DFT results

Calculations on Pd7Sb (Fm-3m) with DFT-LDA yield an E_form of -0.23 eV/atom.
Calculations on Mn3Nb2Ta (P4/mmm) with MS-PBEl yield a computed band-gap energy of 0.00 eV.
Calculations on InNbSc (I4mm) with HSE03 yield a volume of 20.8 Å³/atom.
Calculations on stannite HgCu2SiTe4 (+3% (110) biaxial strain, out-of-plane dimension fixed) with GGA-PBEsol yield a lowest ω_opt(Γ) (< 0 if imaginary) of 37.67 cm-1.
With r2SCAN+rVV10, we obtain for fcc Au a volume of 17.4 Å³/atom. In experiments on it, the volume is 16.88 Å³/atom (293 K, diffraction).
Calculations on B6P2AsSb3 (P3m1) with AM05 yield a volume of 15.1 Å³/atom.
With HSE, we obtain for PbK2GeBr6 (R3) (at 1.5 gigapascals) a lowest ω_opt(Γ) (< 0 if imaginary) of 30.31 cm-1.
Calculations on PtMoTa2 (Fm-3m) with LAK yield a volume of 17.2 Å³/atom.
Calculations on LaSe2 (C2/m) with DFT-LDA (remark: without LO-TO splitting) yield a highest Γ-point phonon frequency of 221 cm-1.
Calculations on GaHg2Ag (R3m) with SOGGA yield an E_form of 0.02 eV/atom.
With PBEsol+U, we obtain for V2MgO6 (C2/m) a computed band-gap energy of 2.73 eV.
With r2SCAN+rVV10, we obtain for ordered Mg0.5Cd2.5Zn2Sn (I4/mmm) (remark: doubtful: the cell and its end members may not have kept one structure) a mixing enthalpy with respect to P4/mmm Mg3Zn2Sn and P4/mmm Cd3Zn2Sn of -2.150 meV per atom.
With r²SCAN, we obtain for NiFe3 (Pmmm) a volume of 11.7 Å³/atom.
With HISS, we obtain for ZrTi2C3 (Immm) (in the Ti2VC3 lattice) a computed band-gap energy of 0.00 eV.
Calculations on AgHg2InTe3Se (Cm) with LAK (remark: doubtful: it includes the strain energy of another functional's geometry) yield an E_form of -0.24 eV/atom.
Calculations on ZrSrP2O8 (C2/m) with HSE yield a ΘD (elastic) of 461.6 K.
Calculations on Heusler AlCo2Ta (under biaxial strain of -2.25% in the (001) plane) with SevenNet-0 (machine-learned potential) yield a strain energy per atom of -0.108 meV per atom and a mean in-plane stress σ∥ (positive = tensile) of -0.510 GPa.
With HSE, we obtain for Zn4AuAg5 (C2) a volume of 16.3 Å³/atom.
With HSE, we obtain for LaAgTe2 (R-3m) a computed band-gap energy of 1.74 eV.
Calculations on SnCu3 (Pm-3m) with TPSS yield a volume of 14.0 Å³/atom. Experiment gives SnCu3 (Cmcm) a volume of 14.28 Å³/atom (293 K, diffraction).
Calculations on SnNi2Ba2SbGe4 (Amm2) with GGA-PBEsol yield an E_form of -0.51 eV/atom.
With r2SCAN+SOC, we obtain for Sc2GeTe (P6_3/mmc) a volume of 23.4 Å³/atom.
Calculations on HgCa2NSb (P4/mmm) with PET-OMAD-S (machine-learned potential) yield an E_form of -0.68 eV/atom.
Calculations on PbTiZrO2 (Cmcm) with HSE12s (remark: doubtful: the cell isn't fully relaxed) yield a computed band-gap energy of 0.00 eV.